Calculated properties

With revPBE, we obtain for a (010) film of FeSb2 (about 10 Å thick, with Sn for the outermost Sb) a net magnetic moment μ of 0.59 μ_B/atom.
With DFT-PBE, we obtain for Fe in Fm-3m (remark: doubtful) a net magnetic moment μ of 0.08 μ_B/atom. As measured, Fe (bcc ferrite (α)) has a saturation moment per atom of 2.22 μB.
Calculations on a (110) film of CoFe (about 8 Å thick, with Al for the outermost Fe) with DFT-PBE yield a net magnetic moment μ of 1.23 μ_B/atom.
With DFT-PBEsol, we obtain for BaFeO3 in Pm-3m a net magnetic moment μ of 0.72 μ_B/atom. In the lab, BaFeO3 (Pm-3m) shows a saturation moment per atom of 0.7 μB (cubic perovskite, powder, in a saturating field, magnetisation).
Calculations on TaNb2VO8 in P-1 with DFT-r2SCAN yield a net magnetic moment μ of 0.33 μ_B/atom.
Calculations on L12 Fe3Pt(111) (d_slab = 8.5 Å) with revPBE yield a net magnetic moment μ of 2.20 μ_B/atom.
With MS2, we obtain for Fe1 Hf1 Pb1 in P-62m, #189 a net magnetic moment μ of 0.33 μ_B/atom.
Calculations on Pt2Ni3 in C2/m with DFT-PBE yield a net magnetic moment μ of 0.57 μ_B/atom.
With LDA (VWN), we obtain for an ultrathin sheet of CdI2-type FeCl2 (N = 2 layers) a net magnetic moment μ of 1.33 μ_B/atom.
With DFT (LDA), we obtain for Ag4 Co2 Cu8 Ni1 Rh1 in P4mm, #99 a net magnetic moment μ of 0.17 μ_B/atom.
With DFT (LDA), we obtain for an ultrathin sheet of Fe1 Mn1 P2 Te6 a net magnetic moment μ of 0.24 μ_B/atom.
Calculations on FePtNi2 in Pmmm with LDA (VWN) yield a net magnetic moment μ of 1.05 μ_B/atom.
With DFT-PBE, we obtain for Au1 Ni2 in C2/m, #12 a net magnetic moment μ of 0.38 μ_B/atom.
Calculations on B2 MnRh(110) (d_slab = 8.5 Å) with DFT-PBEsol yield a net magnetic moment μ of 2.00 μ_B/atom.
With DFT-r2SCAN, we obtain for perovskite CaRuO3 a net magnetic moment μ of 0.40 μ_B/atom.
Calculations on VSSe in P63mc with PBE+D3(BJ) yield a net magnetic moment μ of 0.27 μ_B/atom.
With DFT-PBEsol, we obtain for Ba1 Mn2 Sb2(101) in I4/mmm, #139 (d_slab = 8.4 Å) (remark: not the ground state) a net magnetic moment μ of 0.83 μ_B/atom.
With WC, we obtain for B2 Co1 Ni3(110) in Fmm2, #42 (d_slab = 3.6 Å) a net magnetic moment μ of 0.25 μ_B/atom.
Calculations on orthorhombic YCrO3(100) (d_slab = 11.0 Å) with PBE+U (remark: not the ground state) yield a net magnetic moment μ of 0.60 μ_B/atom.
With DFT-PBEsol, we obtain for Co6 Ir1(10-11) in R-3, #148 (d_slab = 8.3 Å) a net magnetic moment μ of 1.52 μ_B/atom.
Calculations on a (0001) slab of Co (thickness ≈ 14 Å, Fe substituted for the outermost Co) with DFT-PBE yield a net magnetic moment μ of 1.93 μ_B/atom.
Calculations on MnNbAs2 in P-3m1 with DFT-PBEsol yield a net magnetic moment μ of 0.54 μ_B/atom.
With DFT-PBE, we obtain for F4 Mg1 Ni1(100) in Cmmm, #65 (d_slab = 13.2 Å) a net magnetic moment μ of 0.33 μ_B/atom.
With DFT (LDA), we obtain for Al1 Cd1 Cr1 S4 in Imma, #74 a net magnetic moment μ of 0.43 μ_B/atom.